## rutile-type ruthenia
rVV10 results
remark: the same as without the splitting, since it is a metal in rVV10
highest phonon frequency as q → 0 including the nonanalytic term: 678 1/cm

## NaBrO3 (sodium bromate) (P2_13)
r2SCAN0 results
volume: 14.6 Å³/atom
experiment: volume = 15.09 Å³/atom (diffraction)

## GdFe3(BO3)4 (R32)
DFT (LDA) results
isotropic shear modulus: 45.8 GPa
polycrystalline elastic modulus E: 127 GPa
ν_iso: 0.383
c11: 317 GPa
c12: 201 GPa
c13: 116 GPa

## spinel-type potassium mercuricyanide
r2SCANh results
bulk modulus: 17 GPa

## tetragonal thallium monosulfide (I4/mcm)
DFT-PBE results
c: 6.972 angstrom
experiment: a = 7.79, c = 6.79 Å (tetragonal)

## tetragonal caesium superoxide (I4/mmm)
r2SCAN+D3 results
unit cell dimension a: 4.381 angstrom
c: 7.385 angstrom
experiment: a = 6.25 Å (C11, CaC2 type, face-centred tetragonal cell)

## alpha-molybdic anhydride (Pnma)
PBE0 results
remark: it relaxed far from the starting structure; without LO-TO splitting
top zone-centre optical mode: 1104 1/cm
experiment: highest zone-centre phonon = 994 cm⁻¹ (orthorhombic alpha, powder, micro-Raman)

## Sr(NO3)2 (Pa-3)
hybrid DFT (HSE06) results
electronic contribution to the dielectric constant: 2.35
experiment: electronic permittivity = 2.46